Simulation summary

We ran HSE06 on K3GaP2O8 (space group C2/m) and found that its calculated minimum direct energy gap is 6.635 eV.

We ran r2SCAN on Sb4Se7Sn (space group No. 164) and found that its calculated minimum direct energy gap is 0.193 eV.

We ran HSE06 on Li3TaSe4 (space group P-43m) (on the lattice of Li3VSe4) and found that its calculated minimum direct energy gap is 3.835 eV.

When SnGe5Si2 (space group I-4) is calculated with HSE06, the calculated minimum direct energy gap is 0.979 eV.

We ran HISS on Hg3MgSeTe3 (space group No. 160) (+1.6% (0001) biaxial strain) and found that its calculated minimum direct energy gap is 0.519 eV, its strain energy per atom is 4.309 meV per atom and its average in-plane stress (σxx + σyy)/2 (tensile > 0) is 1.309 GPa.

We ran DD-RSH-CAM on CaPb2SnTe4 (space group No. 123) and found that its calculated minimum direct energy gap is 0.959 eV.

We ran optB88-vdW on Al4As2InSb3 (space group No. 160) and found that its calculated minimum direct energy gap is 0.410 eV.

We ran DD-r²SCANH on ORb2Se2Zn2 (space group No. 12) and found that its calculated minimum direct energy gap is 3.920 eV.

When In2LiNaTe4 (space group No. 82) (shear strain of +4.5% between the [001] and [100] directions) is calculated with HSE06, the calculated minimum direct energy gap is 2.084 eV.

When HgMg2Se6Zn3 (space group No. 156) (same cell size and shape as Mg2HgZn3S6) is calculated with GW (G0W0 from r²SCAN), the calculated minimum direct energy gap is 1.946 eV.

When CsPSSe2 (space group No. 71) (+0.8% uniaxial strain parallel to [100]) is calculated with HSE06, the calculated minimum direct energy gap is 2.438 eV, the strain energy per atom is 0.131 meV per atom and the tension-positive uniaxial stress is 0.139 GPa.

When Ga3AlP2As2 (space group R3m) (+1% biaxial strain in the (11-20) plane) is calculated with BLYP, the calculated minimum direct energy gap is 0.903 eV.

In the lab, CsH (Fm-3m) shows a band gap of 4.4 eV (at zero pressure). When CsCl-type cesium hydride is calculated with rSCAN, the calculated minimum direct energy gap is 3.103 eV.

We ran DD-PBE0+SOC on BaLu4O8Pb (space group No. 38) ((001)-plane biaxial strain: +3%, cell clamped out of plane) and found that its calculated minimum direct energy gap is 4.385 eV.

When BaOTeZn (space group No. 156) is calculated with HSE06, the calculated minimum direct energy gap is 2.844 eV and the harmonic mean of the directional hole effective masses is 0.311 mₑ.

When Cd2HgS3 (space group No. 156) is calculated with SCAN, the calculated minimum direct energy gap is 0.674 eV.

In the lab, In0.5Al0.5P (zincblende random alloy, F-43m) shows a smallest direct gap of 2.6 eV (film, low-temperature optical absorption). We ran Hartree-Fock on CuPt-type In0.5Al0.5P (at 1 GPa) and found that its calculated minimum direct energy gap is 8.424 eV.

We ran HSE06+D3(BJ) on HfPt3S8 (space group No. 164) and found that its calculated minimum direct energy gap is 1.585 eV and its harmonic mean of the directional hole effective masses is 0.844 mₑ.

We ran PBEsol on AgInMg2Se4 (space group No. 121) (-1.5% (100) biaxial strain) and found that its calculated minimum direct energy gap is 1.060 eV.

We ran HSE06+D3(BJ) on ClH2Lu (space group No. 166) (same cell size and shape as LuH2Br) and found that its calculated minimum direct energy gap is 2.777 eV.

When 3R-CCl2Lu2 is calculated with N12-SX, the calculated minimum direct energy gap is 1.624 eV.

We ran HSE06 on CAS2 (space group No. 147) and found that its calculated minimum direct energy gap is 6.863 eV.

We ran r2SCAN on F5Fr2Rh (space group No. 123) (-2% (001) biaxial strain) and found that its calculated minimum direct energy gap is 0.734 eV.

When zirconium germanate (space group No. 141) (+1% (001) biaxial strain) is calculated with optB88-vdW, the calculated minimum direct energy gap is 3.752 eV.